First-principles data

According to r²SCAN, GaAl2GeSiAs3 (space group R3m, rhombohedral) has a calculated direct gap E_g^dir of 1.49 eV.

At the HSE06 level, Ag2BiCuAl4O12 (space group Immm, orthorhombic) shows a calculated direct gap E_g^dir of 2.32 eV.

At the HSE06 level, KCu2PS4 (space group Pmn21, orthorhombic) shows a calculated direct gap E_g^dir of 2.66 eV.

At the HSE06 level, NaAg2SbO4 (space group P4122, tetragonal) shows a calculated direct gap E_g^dir of 2.18 eV.

At the HSE06 level, Mg3Al6Mo4Se6S14 (space group P3, trigonal) shows a calculated direct gap E_g^dir of 1.12 eV and a calculated band gap including spin-orbit coupling of 0.43 eV.

According to HSE06, Cu3ScTe3 (space group Imm2, orthorhombic) has a calculated direct gap E_g^dir of 1.94 eV.

According to HSE06, CaBiMgO2(AsO4) (space group Pnma, orthorhombic) has a calculated direct gap E_g^dir of 4.74 eV.

According to HSE06, BaPbS2 (space group Amm2, orthorhombic) has a calculated direct gap E_g^dir of 2.81 eV.

At the HSE06 level, Cu4Al4Si7Se18 (space group C2) shows a calculated direct gap E_g^dir of 1.98 eV and a calculated band gap including spin-orbit coupling of 1.93 eV.

At the r2SCAN+rVV10 level, MgBeF4 (space group P3121, trigonal) shows a calculated direct gap E_g^dir of 8.06 eV.

At the HSE06 level, CsHfReN4 (space group P63) shows a calculated direct gap E_g^dir of 2.78 eV.

At the HSE06 level, PbCdBr4 (space group P2/c, monoclinic) shows a calculated direct gap E_g^dir of 3.99 eV.

According to HSE06, NiGeO3 (space group R-3, rhombohedral) has a calculated direct gap E_g^dir of 4.85 eV and a calculated band gap including spin-orbit coupling of 4.75 eV.

At the HSE06 level, CsCuHfSe3 (space group Cmcm, orthorhombic) shows a calculated direct gap E_g^dir of 1.14 eV and a calculated band gap including spin-orbit coupling of 1.09 eV. Experimentally, it has a band gap of 1.2 eV (powder, diffuse reflectance).

According to HSE06, La6SnTe7 (space group R3, rhombohedral) has a calculated direct gap E_g^dir of 0.71 eV.

According to HSE06, AgB3O5 (space group P212121) has a calculated direct gap E_g^dir of 4.96 eV, a calculated band gap including spin-orbit coupling of 4.87 eV, a mass density of 3.43 g/cc and a formation energy with respect to competing phases of 11 meV atom⁻¹.

According to r²SCAN, Sc2Zr3GeS10 (space group C2/m, monoclinic) has a calculated direct gap E_g^dir of 1.48 eV.

According to HSE06, LiGa5S8 (space group C2, monoclinic) has a calculated direct gap E_g^dir of 2.84 eV and a calculated band gap including spin-orbit coupling of 2.83 eV.

At the HSE06 level, Sr7Pb2Ta2N6 (space group C2, monoclinic) shows a calculated direct gap E_g^dir of 0.80 eV and a calculated band gap including spin-orbit coupling of 0.57 eV.

At the HSE06+D3 level, SiAsSe (space group Pnna) shows a calculated direct gap E_g^dir of 2.89 eV, a calculated band gap including spin-orbit coupling of 2.72 eV, a mass density of 4.23 g/cc and a formation energy with respect to competing phases of 17 meV atom⁻¹.

At the HSE06 level, CaCO3 (calcium carbonate) (space group R3m, rhombohedral) shows a calculated direct gap E_g^dir of 6.45 eV.

At the HSE06 level, La4Ga6O15 (space group Ima2, orthorhombic) shows a calculated direct gap E_g^dir of 4.78 eV.

According to HSE06+D3, CaSnTe2 (space group Cmcm, orthorhombic) has a calculated direct gap E_g^dir of 0.30 eV, a calculated band gap including spin-orbit coupling of 0.17 eV, a mass density of 5.71 g/cc and a formation energy with respect to competing phases of 68 meV atom⁻¹.

At the HSE06 level, Sr3Cd2As2Se2 (space group R-3m, rhombohedral) shows a calculated direct gap E_g^dir of 1.38 eV and a calculated band gap including spin-orbit coupling of 1.28 eV.